| formula | symmetry | case | method | volume [Å³ per atom] | experimental value |
|---|---|---|---|---|---|
| MnCrTeI | P3̄m1, no. 164 | - | r²SCAN+rVV10 | 27.0 | - |
| Zr3H4 | Fd-3m | - | DFT (r2SCAN) | 11.7 | - |
| HfMoI₂Br₅ | Pc, no. 7 | - | r²SCAN+U+rVV10 | 36.5 | - |
| 12R-Ba₄Mn₃NbO₁₂ | - | - | DFT (r2SCAN) | 13.3 | - |
| Rb3SbSe3 | P213 | - | HSEsol | 36.9 | volume 37.37 Å³/atom (diffraction) |
| ordered CrSI₀.₅Br₀.₅ | Pmm2, no. 25 | - | r²SCAN+rVV10 | 23.9 | - |
| Ac₃Pt₄Ge₄ | Immm, no. 71 | - | DFT (r2SCAN) | 22.7 | - |
| K₂MnI₄ | P2₁/m, no. 11 | - | r²SCAN+U+rVV10 | 41.0 | - |
| Ca₅Pt₃Au₂ | Cmcm, no. 63 | - | DFT (r2SCAN) | 23.8 | - |
| AsOBr3 | Pnma | - | r²SCAN+D4 | 30.9 | - |
| NaCrS₂ | Fd3̄m, no. 227 | - | r²SCAN+rVV10 | 17.3 | NaCrS2 (R-3m): volume 17.67 Å³/atom (4 K, diffraction) |
| LaW₂Os₂B₄ | P4̄, no. 81 | - | DFT (PBE) | 13.5 | - |
| ordered Hf₀.₅Zr₀.₅Co₂ | F4̄3m, no. 216 | - | DFT (PBE) | 13.6 | - |
| Ti5MoCu2 | I4/mmm | - | DFT (PBE) | 15.5 | - |
| Cs₂ThUTe₆ | Fm3̄m, no. 225 | - | r²SCAN+rVV10 | 42.8 | - |
| Y₃Mn₃ZnGa₂ | P6̄2m, no. 189 | - | DFT (r2SCAN) | 20.6 | - |
| Ba₂HfS₄ | I4/mmm, no. 139 | - | DFT (r2SCAN) | 27.6 | - |
| Na₂PdO₂ | Immm, no. 71 | - | r²SCAN+rVV10 | 13.3 | - |
| NaAgSe | P4/nmm, no. 129 | - | DFT (r2SCAN) | 23.3 | - |
| EuB₂O₄ | C2/c, no. 15 | - | DFT (r2SCAN) | 12.2 | EuB2O4 (Pbcn): volume 12.34 Å³/atom (diffraction) |
| CaLu2Au3 | P-3m1 | - | DFT (r2SCAN) | 22.0 | - |
| CaLaScO₄ | Cmc2₁, no. 36 | - | DFT (PBE) | 14.4 | - |
| Mg₅Ir₂Pt | P4/mmm, no. 123 | - | DFT (r2SCAN) | 15.9 | - |
| LaMnCuGa2 | I-4m2 | - | DFT (r2SCAN) | 19.4 | - |
| Ni₃Bi₂S₂ | Imma, no. 74 | without spin polarization | DFT (r2SCAN) | 18.1 | Ni3Bi2S2 (C2/m): volume 18.28 Å³/atom (diffraction) |
| BeCr₂S₄ | Fd3̄m, no. 227 | - | DFT (r2SCAN) | 16.2 | - |
| LiCuGaSe₃ | Cc, no. 9 | - | DFT (r2SCAN) | 22.2 | - |
| NaPt2As2 | P21/m | - | DFT (r2SCAN) | 19.2 | - |
| BCl3 | P63/m | - | optB86b-vdW | 25.1 | volume 26.21 Å³/atom (diffraction) |
| AlB6 | Pm-3m | - | DFT (PBE) | 10.2 | - |
| CsEuCl₃ | Pnma, no. 62 | - | DFT (PBE) | 35.9 | - |
| W₂CoB₂ | Immm, no. 71 | - | r²SCAN+rVV10 | 10.1 | volume 10.26 Å³/atom (diffraction) |